Simulation summary

HSE06 run on SnHfO3 (P21/m) finished: computed minimum direct energy gap = 2.898 eV
HSE06 run on RbKMg2P2 (P4mm) finished: computed minimum direct energy gap = 2.425 eV
DSH run on Zr3SSe5 (P3m1), under biaxial strain of +2% in the (0001) plane, other dimensions fixed finished: computed minimum direct energy gap = 1.853 eV
PBE0 run on CsGeSbI6 (P312) finished: computed minimum direct energy gap = 3.828 eV
r2SCAN run on Cd3HgZn2Te6 (Cm), under biaxial strain of +3% in the (100) plane, other dimensions fixed finished: computed minimum direct energy gap = 0.726 eV
LDA run on β-Si3N4 (P63/m), +1% equibiaxial strain in (0001) finished: computed minimum direct energy gap = 4.460 eV [expt.: unstrained Si3N4 (cubic spinel, Fd-3m): band gap 4.8 eV (powder, soft X-ray absorption and emission spectroscopy)]
PBEsol run on Cd3Se2Te (P3m1), -1.5% equibiaxial strain in (0001) (remark: doubtful: the gap is so narrow that the bands may be crossed or inverted) finished: computed minimum direct energy gap = 0.020 eV
rev-vdW-DF2 run on YSc2Ga2N5 (R-3m) finished: computed minimum direct energy gap = 1.527 eV
RS-DDH run on BeNaAgSiSe4 (I-4) finished: computed minimum direct energy gap = 2.846 eV
HISS run on Be2Zn3S4Te (R3m) finished: computed minimum direct energy gap = 2.762 eV
HSE06 run on Sr2CuO2Br (R-3m) finished: computed minimum direct energy gap = 4.279 eV
r²SCAN+SOC run on YTlSnI6 (P312), on the lattice of YTlGeI6 finished: computed minimum direct energy gap = 2.514 eV
HSE06 run on MgY2GeO6 (R-3) finished: computed minimum direct energy gap = 6.811 eV
N12-SX run on half-Heusler NbIrSn finished: computed minimum direct energy gap = 2.068 eV
MS-B86bl run on Sc2AsPO6 (R3m) finished: computed minimum direct energy gap = 3.925 eV
BEEF-vdW run on MgNbVO2F8 (Cm), uniaxial ε_[100] = +3.6%, ε⊥ = 0 finished: computed minimum direct energy gap = 2.589 eV
r2SCAN run on Mg3HgTe4 (Pm) finished: computed minimum direct energy gap = 1.498 eV
HSE06 run on B2NP (P3m1), -1.5% equibiaxial strain in (11-20) finished: computed minimum direct energy gap = 1.854 eV
ωB97X run on ZrPd2O6 (P-31m), -0.5% [1-100] uniaxial strain finished: computed minimum direct energy gap = 7.799 eV
optB86b-vdW run on MgCd4Te5 (I-4m2) finished: computed minimum direct energy gap = 0.875 eV
optB88-vdW run on Ba3CaTe4 (Cmmm), +2% equibiaxial strain in (001) finished: computed minimum direct energy gap = 1.966 eV
rVV10 run on BaS2O6 (R3), using the CaS2O6 cell parameters finished: computed minimum direct energy gap = 4.893 eV
MS0 run on SnSi3 (P-3m1), +1.5% uniaxial strain along [0001] finished: computed minimum direct energy gap = 0.812 eV
TPSSh run on Ga2Al2N3P (Cmm2), +1% equibiaxial strain in (001) finished: computed minimum direct energy gap = 0.765 eV
PBEsol+D3(BJ) run on zinc-blende MgSe, +2.4% equibiaxial strain in (111) finished: computed minimum direct energy gap = 2.345 eV [expt.: unstrained MgSe (zincblende, F-43m): band gap 4.0 eV]
r2SCAN run on Rb2PbI4 (C2/m) finished: computed minimum direct energy gap = 2.995 eV
HSE06+D3(BJ) run on AlS (R-3m) finished: computed minimum direct energy gap = 3.265 eV
mTASK run on InAlB2N4 (Pm), using the GaAlB2N4 cell parameters finished: computed minimum direct energy gap = 3.712 eV
evGW@r²SCAN run on GaAsSiTe (P3m1) finished: computed minimum direct energy gap = 1.118 eV
PBEsol run on Sr2Sb2O7 weberite, -1.6% equibiaxial strain in (001) finished: computed minimum direct energy gap = 2.111 eV
r2SCAN run on OsTeSe (Pmn21), using the FeTeSe cell parameters finished: computed minimum direct energy gap = 1.181 eV
HSE06 run on RbPCl3F (P1), using the RbAsCl3F cell parameters finished: computed minimum direct energy gap = 5.141 eV